Compound; Symmetry; System; experimental value; Theory; Remark; Result
D022 InPd3; -; external pressure of 5 GPa; -; SCAN; -; cell volume per atom 15.4 Å³/atom
bismuthinite (Bi2S3); Pnma; -2.4% uniaxial strain along [001], other dimensions held; Bi2S3 (Pnma): smallest direct gap = 1.7 eV (electrodeposited film); HSE06+D3(BJ); -; "computed minimum direct band gap 1.801 eV; elastic strain energy 3.466 meV per atom; σ_uniaxial (tensile > 0) -2.024 GPa"
Cs3RbSb2F10; Amm2; -; -; GGA-PBEsol; -; cell volume per atom 20.8 Å³/atom
rhombohedral Zn3Cd2S2Te3; R3m; biaxially strained by +0.8% in the (0001) plane; -; N12; -; computed bandgap energy 0.32 eV
trigonal AgAlSe2 (silver aluminum selenide); P3m1; under uniaxial strain of -0.75% in the [1-100] direction; unstrained AgAlSe2 (I-42d): volume = 23.83 Å³/atom (diffraction); CHGNet 0.3.0 (machine-learned potential); -; cell volume per atom 22.1 Å³/atom
tetragonal Zn2RuY3; P4/mmm; -; -; SevenNet-l3i5 (machine-learned potential); -; heat of formation -0.42 eV/atom
monoclinic Tl2CaBr4; C2/m; -; -; GGA-PBEsol; -; mean first-shell distance at the Br site 3.092 Å
tetragonal Sr2LiPO; P4/mmm; -; -; SG4; -; "C44 42.90 GPa; Voigt-Reuss-Hill Poisson ratio ν_VRH 0.196; isotropic aggregate VP 5.618 km/s; S-wave velocity of the polycrystalline material 3.455 km/s; elastic Debye temperature θD 418.4 K"
orthorhombic MoP2 (molybdenum diphosphide); Cmc2_1; -; resistivity = 25.78 μΩ cm (orthorhombic Cmc21, single crystal, 300 K, four-probe resistivity); GGA-PBEsol; doubtful; room-temperature resistivity 41.0 micro-ohm cm
orthorhombic IrNiRu2Sr2As4; C222; biaxially strained by -3.6% in the (010) plane; -; rev-vdW-DF2; -; computed bandgap energy 0.00 eV
trigonal VTi2; P-3m1; -; -; rev-vdW-DF2; -; heat of formation 0.09 eV/atom
BaMnGe; P4/nmm; at 4 GPa; -; SevenNet-l3i5 (machine-learned potential); "doubtful: it relaxed to a cell whose proportions differ from the given one's by over 8%; without LO-TO splitting"; highest-frequency Γ mode without LO–TO splitting 211 cm^-1